Relaxed structures from a DFT study of interstitial Mn in BN (F-43m)

They can include metastable forms and reference structures, such as a clean host or a free molecule. Learned potentials proposed many of the starting structures, and made any amorphous part.

A periodic cell (B64MnN64, charge +1), relaxed in DD-RSH-CAM with forces of up to 0.20 eV/Å left:
129
Lattice="-7.2194 0 7.2194 0 7.2194 7.2194 -7.2194 7.2194 0" pbc="T T T"
B -1.795 1.788 0.01
B -3.581 3.588 0.05
B -7.211 7.207 0.003
B -3.603 1.807 1.807
B -5.409 3.607 1.813
B -1.796 3.598 1.821
B -7.212 5.41 1.811
B -3.599 5.411 1.824
B -9.014 7.214 1.807
B -5.413 7.209 1.811
B -7.223 9.008 1.8
N -2.703 2.701 2.712
N -4.506 4.509 2.712
N -6.313 6.309 2.71
N -8.119 8.112 2.708
B -3.6 0.03 3.595
B -5.414 1.811 3.611
B -7.213 3.606 3.618
B -3.606 3.603 3.616
B -0.038 3.582 3.596
B -8.997 5.427 3.625
B -5.41 5.407 3.617
B -1.803 5.407 3.62
B -7.218 7.206 3.611
B -3.606 7.208 3.617
B -9.03 9.011 3.613
B -5.44 8.974 3.582
N -4.51 2.703 4.514
N -6.313 4.508 4.518
N -2.704 4.506 4.517
N -8.108 6.32 4.52
N -4.509 6.313 4.516
N -9.922 8.119 4.514
N -6.327 8.103 4.51
N -8.14 9.901 4.512
B -7.216 1.801 5.423
B -8.98 3.579 5.447
B -5.41 3.603 5.421
B -7.206 5.409 5.426
B -3.606 5.407 5.42
B -9.004 7.232 5.418
B -5.412 7.207 5.42
B -1.799 7.209 5.426
B -10.828 9.018 5.419
B -7.253 8.984 5.415
B -3.6 8.993 5.435
B -5.651 10.637 5.375
B -9.032 10.818 5.423
B -7.244 12.619 5.442
B -10.593 5.354 5.676
N -6.311 2.7 6.321
N -8.097 4.503 6.34
N -4.508 4.508 6.321
N -6.312 6.314 6.323
N -2.704 6.312 6.319
N -11.729 8.117 6.317
N -8.121 8.117 6.324
N -4.509 8.113 6.323
N -9.927 9.92 6.322
N -8.135 11.724 6.335
N -9.865 6.371 6.37
N -6.352 9.874 6.364
B -7.208 3.597 7.229
B -5.409 5.41 7.221
B -10.829 7.234 7.245
B -7.213 7.216 7.226
B -3.6 7.215 7.221
B -12.633 9.013 7.219
B -9.025 9.024 7.228
B -5.402 9.007 7.24
B -10.827 10.822 7.221
B -7.233 10.832 7.245
B -9.022 12.629 7.226
B -12.608 5.428 7.252
B -8.979 5.405 7.27
N -8.116 2.697 8.125
N -6.317 4.506 8.12
N -11.722 6.329 8.144
N -8.111 6.317 8.134
N -4.505 6.323 8.114
N -13.532 8.111 8.12
N -9.924 8.122 8.129
N -6.314 8.125 8.121
N -2.701 8.114 8.124
N -11.732 9.916 8.119
N -8.12 9.927 8.13
N -4.505 9.919 8.13
N -9.917 11.73 8.118
N -6.309 11.728 8.126
N -8.115 13.528 8.123
N -9.896 4.503 8.154
B -5.432 3.595 9.001
B -7.232 5.404 9.016
B -3.58 5.426 8.998
B -9.023 7.217 9.038
B -5.406 7.251 8.998
B -10.835 8.998 9.01
B -7.217 9.027 9.034
B -9.006 10.834 9.018
N -11.718 11.736 9.838
N -8.123 4.504 9.927
N -9.919 6.315 9.936
N -6.366 6.354 9.875
N -11.733 8.105 9.921
N -8.123 8.123 9.934
N -4.507 8.143 9.907
N -13.542 9.915 9.919
N -9.896 9.894 9.903
N -6.316 9.928 9.928
N -8.117 11.729 9.932
N -9.919 13.532 9.931
B -5.412 5.643 10.677
B -10.794 10.701 10.705
B -7.239 7.237 10.843
B -9.007 9.005 10.848
N -11.802 13.669 11.633
N -8.121 6.312 11.737
N -9.921 8.113 11.738
N -6.332 8.139 11.732
N -11.761 9.827 11.711
N -8.111 9.917 11.74
N -13.661 11.649 11.781
N -9.818 11.745 11.805
Mn -11.746 11.763 11.777
B -5.43 7.24 12.624
N -8.115 8.112 13.539
N -9.919 9.914 13.545
N -13.521 13.521 13.531
N -11.618 11.788 13.68

A periodic cell (B64MnN64, charge +2, net moment 1 μB), relaxed in r2SCAN with forces of up to 0.10 eV/Å left:
129
Lattice="-7.2194 0 7.2194 0 7.2194 7.2194 -7.2194 7.2194 0" pbc="T T T"
B -1.776 0.03 1.778
B -3.6 1.817 1.8
B -5.419 3.606 1.818
B -1.804 3.607 1.808
B -7.208 5.426 1.8
B -3.615 5.41 1.811
B -5.418 7.22 1.807
N -2.705 2.712 2.703
N -4.516 4.51 2.708
N -6.313 6.321 2.704
N -8.111 8.134 2.698
B -3.554 0.076 3.555
B -5.413 1.815 3.613
B -1.799 1.816 3.602
B -7.21 3.612 3.613
B -3.609 3.612 3.611
B -5.413 5.416 3.611
B -1.809 5.41 3.617
B -8.95 5.471 3.555
B -7.209 7.226 3.602
B -3.615 7.216 3.617
B -5.443 9.004 3.622
B -7.24 10.801 3.623
N -4.513 2.708 4.511
N -6.318 4.513 4.511
N -2.71 4.51 4.515
N -8.107 6.332 4.502
N -4.516 6.316 4.515
N -9.913 8.138 4.502
N -6.338 8.105 4.52
N -8.14 9.906 4.52
B -10.611 5.634 5.336
B -5.433 0.036 5.434
B -7.217 1.807 5.423
B -3.612 1.815 5.415
B -8.99 3.592 5.434
B -5.413 3.612 5.415
B -1.817 3.606 5.421
B -7.21 5.413 5.415
B -3.609 5.416 5.415
B -8.997 7.248 5.405
B -5.419 7.208 5.421
B -1.805 7.22 5.421
B -7.268 8.976 5.43
B -3.621 9.004 5.445
B -7.241 12.622 5.446
B -5.611 10.634 5.613
N -6.316 2.709 6.316
N -8.12 4.511 6.317
N -4.513 4.513 6.317
N -9.901 6.343 6.342
N -6.323 6.311 6.321
N -2.704 6.321 6.313
N -11.733 8.125 6.317
N -8.144 8.101 6.33
N -4.521 8.105 6.337
N -9.935 9.923 6.321
N -8.141 11.724 6.338
N -6.427 9.817 6.427
B -7.214 0.008 7.217
B -9.017 1.81 7.218
B -5.42 1.808 7.219
B -7.218 3.605 7.22
B -3.612 3.612 7.212
B -9.015 5.394 7.24
B -5.413 5.414 7.211
B -1.799 5.425 7.211
B -10.85 7.23 7.24
B -7.229 7.198 7.23
B -3.6 7.226 7.21
B -9.047 9.015 7.23
B -3.62 10.802 7.243
B -5.442 12.625 7.243
B -5.427 8.977 7.27
B -7.268 10.817 7.269
N -8.119 2.712 8.118
N -9.934 4.508 8.12
N -6.318 4.512 8.119
N -11.737 6.311 8.12
N -8.131 6.303 8.13
N -4.504 6.332 8.105
N -13.533 8.127 8.118
N -9.941 8.114 8.13
N -6.332 8.101 8.142
N -2.699 8.134 8.11
N -11.734 9.926 8.119
N -8.144 9.913 8.142
N -4.52 9.907 8.138
N -9.913 11.741 8.105
N -6.338 11.724 8.138
N -8.111 13.546 8.109
B -7.215 1.81 9.02
B -5.432 3.594 8.991
B -7.238 5.396 9.017
B -3.554 5.471 8.951
B -9.038 7.207 9.039
B -5.404 7.249 8.996
B -10.849 9.007 9.017
B -7.229 9.016 9.047
B -8.996 10.841 8.997
N -11.692 11.773 9.821
N -8.12 4.508 9.935
N -9.934 6.312 9.933
N -6.34 6.344 9.9
N -11.736 8.124 9.934
N -8.131 8.114 9.94
N -4.504 8.139 9.91
N -13.528 9.936 9.933
N -9.9 9.903 9.9
N -6.323 9.923 9.932
N -8.106 11.742 9.911
N -9.897 13.568 9.894
B -5.337 5.632 10.613
B -10.614 10.906 10.613
B -7.238 7.23 10.852
B -9.015 9.006 10.852
N -8.12 6.31 11.737
N -9.935 8.124 11.737
N -6.319 8.125 11.732
N -8.119 9.926 11.733
N -9.823 11.774 11.69
N -11.691 13.643 11.689
N -11.845 9.828 11.846
N -13.637 11.615 11.85
Mn -11.765 11.7 11.764
N -8.118 8.126 13.532
N -9.934 9.935 13.529
N -13.529 13.53 13.528
N -11.843 11.621 13.636

A periodic cell (B64MnN64, net moment 1 μB), relaxed in r2SCAN:
129
Lattice="-7.2194 0 7.2194 0 7.2194 7.2194 -7.2194 7.2194 0" pbc="T T T"
B -1.779 1.792 0.012
B -3.592 3.573 0.047
B -5.407 5.418 0.019
B -3.597 1.82 1.795
B -5.412 3.612 1.805
B -7.213 5.418 1.803
B -9.002 7.225 1.798
N -2.695 2.712 2.704
N -4.507 4.514 2.703
N -6.311 6.318 2.705
N -8.104 8.129 2.702
B -3.59 0.061 3.567
B -5.414 1.823 3.593
B -7.213 3.613 3.608
B -3.601 3.612 3.607
B -9.004 5.424 3.601
B -5.409 5.416 3.607
B -7.213 7.222 3.606
B -9.015 9.027 3.609
B -5.406 9.005 3.606
B -7.22 10.818 3.627
N -4.508 2.712 4.503
N -6.313 4.515 4.507
N -2.7 4.513 4.508
N -8.117 6.321 4.507
N -4.507 6.319 4.508
N -9.915 8.136 4.5
N -6.318 8.118 4.51
N -8.134 9.91 4.513
B -7.207 1.807 5.41
B -3.606 1.807 5.407
B -5.407 3.613 5.411
B -7.214 5.416 5.411
B -3.601 5.417 5.411
B -9.026 7.225 5.401
B -5.412 7.219 5.412
B -7.239 9.004 5.416
B -9.026 10.827 5.416
B -7.219 12.615 5.423
B -8.971 3.572 5.452
B -3.592 8.976 5.45
B -5.548 10.74 5.508
B -10.643 5.286 5.648
N -6.306 2.71 6.311
N -8.102 4.506 6.325
N -4.508 4.52 6.309
N -9.9 6.334 6.343
N -6.322 6.325 6.305
N -2.695 6.317 6.309
N -11.727 8.123 6.3
N -8.136 8.117 6.31
N -4.506 8.11 6.325
N -9.93 9.929 6.312
N -8.133 11.729 6.331
N -6.349 9.868 6.374
B -5.405 1.81 7.214
B -7.207 3.612 7.217
B -3.606 3.617 7.215
B -9.002 5.41 7.242
B -5.415 5.431 7.201
B -14.415 7.216 7.209
B -10.838 7.229 7.22
B -7.229 7.224 7.207
B -3.598 7.229 7.204
B -9.036 9.027 7.215
B -5.414 9.009 7.235
B -7.24 10.828 7.24
B -9.015 12.634 7.216
N -8.102 2.707 8.125
N -9.907 4.505 8.138
N -6.338 4.528 8.088
N -11.725 6.321 8.126
N -8.134 6.325 8.108
N -4.505 6.364 8.068
N -13.519 8.123 8.117
N -9.936 8.127 8.115
N -6.331 8.138 8.103
N -2.69 8.124 8.117
N -11.727 9.941 8.117
N -8.136 9.931 8.125
N -4.506 9.916 8.131
N -9.915 11.741 8.105
N -6.319 11.732 8.125
N -8.103 13.538 8.112
B -9.004 3.609 9.035
B -5.422 3.665 8.995
B -10.82 5.414 9.029
B -7.245 5.425 8.995
B -3.59 5.455 8.963
B -12.626 7.22 9.023
B -9.035 7.225 9.018
B -5.418 7.282 8.962
B -14.415 9.033 9.026
B -10.838 9.023 9.015
B -7.229 9.036 9.02
B -9.025 10.844 9.018
N -11.817 11.917 9.721
N -6.415 6.405 9.836
N -8.111 4.516 9.926
N -9.921 6.318 9.923
N -11.725 8.115 9.92
N -8.135 8.133 9.917
N -4.504 8.173 9.876
N -13.51 9.944 9.932
N -9.901 9.901 9.909
N -6.322 9.937 9.917
N -8.117 11.735 9.921
N -9.908 13.551 9.909
B -5.337 5.749 10.493
B -9.013 5.414 10.828
B -10.82 7.214 10.829
B -7.245 7.249 10.818
B -9.001 9.001 10.833
B -10.649 10.603 10.951
N -11.816 13.74 11.54
Mn -11.758 11.844 11.62
N -8.11 6.315 11.725
N -9.907 8.103 11.736
N -6.338 8.153 11.714
N -8.103 9.916 11.735
N -11.702 9.808 11.768
N -13.643 11.618 11.84
N -9.813 11.693 11.769
B -9.004 7.207 12.634
B -5.42 7.246 12.577
N -8.102 8.116 13.533
N -13.509 13.528 13.514
N -9.906 9.903 13.557
N -11.706 11.689 13.653
